Simulation summary

HSE06@PBE run on InGa2AlO6 in R3, -1.5% uniaxial strain along [0001] finished: calculated band gap = 4.41 eV
DFT-LDA run on ScGaSi2O7 in C2, monoclinic, using the ScInSi2O7 cell parameters finished: calculated band gap = 3.48 eV
revTPSS run on Nb3Ti2Ge3 in P6_3/mcm, hexagonal finished: calculated band gap = 0.00 eV
GGA-PBEsol run on InGaAsSb in R3m, rhombohedral finished: calculated band gap = 0.00 eV
DFT-LDA run on titanium(IV) sulfide in P-3m1, trigonal, +3% biaxial strain parallel to (0001) finished: calculated band gap = 0.00 eV; vs measured: unstrained TiS2 (P-3m1): band gap = 0.2 eV (approximate, degenerate semiconductor)
HSE run on AlGaAs2 in Pm finished: calculated band gap = 1.72 eV
LDA (VWN) run on Tl2ClI in Amm2, orthorhombic finished: calculated band gap = 1.41 eV
PBE+D3(BJ) run on Sn2S3Se in P3m1 finished: calculated band gap = 0.61 eV
rev-vdW-DF2 run on BN in P-6m2, +1% biaxial strain in the (0001) plane finished: calculated band gap = 4.24 eV; vs measured: unstrained BN (P-6m2): optical gap = 6.04 eV (deep-UV cryogenic micro-photoluminescence of the exciton)
PBE0@PBE run on Sn2Se3S in Cm, monoclinic finished: calculated band gap = 1.79 eV
PBE+D3(BJ) run on WMo3S4Se4 in P3m1, trigonal, ε_[11-20] = -1.5%, uniaxial finished: calculated band gap = 0.49 eV
GGA-PBEsol run on Cu4BiAs3S4 in Pm, monoclinic, -0.8% biaxial strain parallel to (001) finished: calculated band gap = 0.00 eV